Calculated properties

Task: estimate the PBEsol result for hexagonal ZrCrGe (P-62m).
Answer: bulk modulus B 149 GPa

Q: What does MEAM (force field) give for tetragonal MnFe2Ni3 (P4/nmm)?
A: The bulk modulus B is 175 GPa.

Q: What does PET-OMAD-S+D3(BJ) (machine-learned potential) give for monoclinic Ge2PtS2Te2 (C2/m) (remark: doubtful: it relaxed to a cell whose proportions differ from the given one's by over 8%)?
A: The bulk modulus B is 49 GPa.

Task: estimate the MACE-MPA-0+D3(BJ) (machine-learned potential) result for BiIn3Se6 (P21/m).
Answer: bulk modulus B 31 GPa

Task: estimate the MACE-MPA-0+D3(BJ) (machine-learned potential) result for tetragonal ZrGeO4 (zirconium orthogermanate) (I41/amd).
Answer: bulk modulus B 199 GPa
Experimentally, ZrGeO4 (I41/a) has a bulk modulus of 238 GPa (high-pressure angle-dispersive powder X-ray diffraction).

Task: estimate the PBEsol result for GaAl4AsSb4 (R3m).
Answer: bulk modulus B 55 GPa

Q: What does PET-OMAD-S (machine-learned potential) give for monoclinic Hf2Nb3C2N3 (C2/m)?
A: The bulk modulus B is 262 GPa.

Q: What does HSE06 give for orthorhombic MgCu2SiS2Te2 (Fmm2)?
A: The bulk modulus B is 57 GPa.

Q: What does PET-OMat-S (machine-learned potential) give for monoclinic Ba3In2Ge4 (C2/m)?
A: The bulk modulus B is 36 GPa.

Q: What does PET-OMAD-S (machine-learned potential) give for HgMg2S2Se (Cm)?
A: The bulk modulus B is 53 GPa.

Q: What does PET-MAD-S 1.6+D3(BJ) (machine-learned potential) give for orthorhombic InGaSSe (Pmn21)?
A: The bulk modulus B is 34 GPa.

Task: estimate the MACE-MPA-0 (machine-learned potential) result for monoclinic Sn5SiGe8 (Cm).
Answer: bulk modulus B 53 GPa